Computed values

| Compound | Symmetry | Functional | Average volume per atom [Å3/atom] | lab value |
|---|---|---|---|---|
| monoclinic gallium aluminum telluride Ga2AlTe3 | C2/m | r2SCAN+rVV10 | 30.9 | - |
| monoclinic Pb4(CO3)Cl6·H2O | P21/m | r2SCAN+rVV10 | 18.6 | volume 18.94 Å³/atom (diffraction) |
| Na3TiCl6 | P21/c | r2SCAN+U | 23.0 | - |
| orthorhombic CdZn4Te4S | Imm2 | r2SCAN+rVV10 | 27.4 | - |